Simulation summary

According to SevenNet-l3i5 (machine-learned potential), KScNb2O6 (P4/mmm) has a cell volume per atom of 13 Å³/atom.
According to MACE-MPA-0 (machine-learned potential), KLaRu2O6 (Amm2) (+3.6% biaxial strain in the (001) plane) has a lowest zone-center optical phonon frequency (negative if imaginary) of 82.38 cm^-1.
At the PBE+D3(BJ) level, GaIn3Se3S (P3m1) (-3% biaxial strain in the (0001) plane) shows a theoretical direct band gap of 0.986 eV.
According to GW (G₀W₀@PBE), cubic caesium lead bromide (Pm-3m) has a theoretical direct band gap of 2.540 eV.
According to AM05, CsPbI3 (I4/mcm) (+1.2% uniaxial strain along [100]) has a conduction-band effective mass of 0.18 m₀.
At the PET-OMat-S (machine-learned potential) level, RuNiPt2 (P4/mmm) shows a bulk modulus B of 239 GPa.
At the SCAN level, B2 ZnAu (Pm-3m) shows an electronic density of states near the Fermi level (within about 0.4 eV) of 0.230 states/eV per atom.
According to HSE06@PBE, Ge2Sb2S5 (Cm) has a theoretical direct band gap of 0.601 eV.
According to PBEsol, a two-dimensional (2D) nanosheet of Sb2AsPSe8 has an EA of 4.9 eV.
At the WC level, SnTi2Ba3O9 (Amm2) shows a theoretical direct band gap of 2.455 eV.
According to PBE, Ti5C2N3 (R-3m) (+2% biaxial strain in the (0001) plane, other dimensions held) has a theoretical band-gap energy of 0.0 eV.
According to PBE, HfSnO4 (P21/c) has a shortest interatomic distance involving Sn of 2.083 Å.
At the SevenNet-l3i5 (machine-learned potential) level, CuNi (P-6m2) shows a cell volume per atom of 11 Å³/atom.
At the PBE level, galena (lead monosulfide) (Fm-3m) (+2.25% biaxial strain in the (001) plane) (remark: without LO-TO splitting) shows a top zone-centre optical mode of 40 cm^-1. In experiments on unstrained PbS (Fm-3m), the highest zone-centre phonon is 65 cm⁻¹ (at 300 K).
According to PBEsol, Si3Ge5 (P-43m) (remark: without LO-TO splitting) has a top zone-centre optical mode of 405 cm^-1.
According to RPBE, La3Si2N3O4 (Immm) has a formation enthalpy of -2.1 eV/atom.
According to r2SCAN, Cr2RbCs2F9 (P6_3/mmc) has a maximum atom-resolved spin moment of 2.840 Bohr magnetons.
According to LDA, rock-salt indium monophosphide has a formation enthalpy of 0.0 eV/atom. When InP (F-43m) is measured, the formation enthalpy is -22 kcal/mol, or -0.477 eV/atom.
At the SevenNet-l3i5 (machine-learned potential) level, monoclinic aluminum orthoniobate (-4.5% biaxial strain in the (001) plane) (remark: without LO-TO splitting) shows a top zone-centre optical mode of 936 cm^-1.
At the PBEsol level, PtPbCSn (P3m1) shows an electronic density of states near the Fermi level (within about 0.2 eV) of 0.514 states/eV per atom.
At the PBEsol level, HfSi5C5Sn (P3m1) (at 10 GPa) shows an a of 3.093 Å, a c of 17.70 Å, a density ρ of 5.636 g/cm3, a ⟨dNN⟩ of 1.936 Å, a minimum first-shell coordination distance d_min of Si of 1.816 Å and a longest Si bond length in the first coordination shell of 1.898 Å.
At the PBEsol level, GaTlPAs (Pmm2) shows a cell volume per atom of 25 Å³/atom.
According to PBE, WHfN2 (P-6m2) (+2% biaxial strain in the (10-10) plane, other dimensions held) has an electronic density of states near the Fermi level (within about 0.2 eV) of 0.144 states/eV per atom.
At the PBE level, AlGa2PAs2 (P3m1) (+1% biaxial strain in the (0001) plane) shows a strain energy Es of 2.184 meV/atom and a mean in-plane stress (negative in compression) of 1.516 GPa.